DFT results

[HSE06@PBE] magnesium telluride (space group P63mc), at 3 GPa: calculated E_g = 3.48 eV; vs observed: MgTe (phase not stated) at ambient pressure: band gap = 3.6 eV
[MACE-MPA-0 (machine-learned potential)] magnesium mercury sulfide MgHgS2 (space group P-4m2): volume = 25.1 Å³/atom
[PET-MAD-S 1.6+D3(BJ) (machine-learned potential)] AsIn2P (space group P-4m2): lowest optical phonon frequency at Γ (imaginary shown as negative) = 59.43 1/cm
[PBEsol+D3(BJ)] orthorhombic SiSe2 (space group Ibam) (remark: doubtful: it relaxed to a cell whose proportions differ from the given one's by over 8%): volume = 24.6 Å³/atom; vs observed: volume = 28.28 Å³/atom (diffraction)
[DFT (PBE)] scandium indium nitride ScInN2 (space group C2/m): electron band mass = 0.45 mₑ
[DFT-LDA] GeSi (space group P63/mmc): volume = 17.5 Å³/atom
[revTPSS] vanadium niobium nitride VNbN2 (space group P4/mmm): DOS within ~0.2 eV of E_F = 0.643 states/eV per atom, avg. Fermi velocity v_F = 4.523 10⁵ m/s, spin polarization near the Fermi level = 29.78 %, maximum spin magnetic moment on a single atom = 1.181 Bohr magnetons
[DFT (PBEsol)] spinel O4V3, -2.4% (001) biaxial strain: DOS within ~0.4 eV of E_F = 0.841 states/eV per atom, spin polarization near the Fermi level = 58.99 %, maximum spin magnetic moment on a single atom = 2.030 Bohr magnetons, E_strain = 11.16 meV/atom, mean in-plane stress (negative in compression) = -4.830 GPa
[PET-OMat-S (machine-learned potential)] intermetallic Fe2Co2PdNi (space group Cm): bulk modulus K = 176 GPa
[MACE-MPA-0 (machine-learned potential)] cubic AgF3Mg: volume = 12.6 Å³/atom
[PET-MAD-S 1.6 (machine-learned potential)] hexagonal close-packed ruthenium, at 2 GPa: lowest optical phonon frequency at Γ (imaginary shown as negative) = 189.9 1/cm
[PET-OMat-S (machine-learned potential)] intermetallic CePd2Ga2 (space group P4/nmm), +0.75% (110) biaxial strain: volume = 19.4 Å³/atom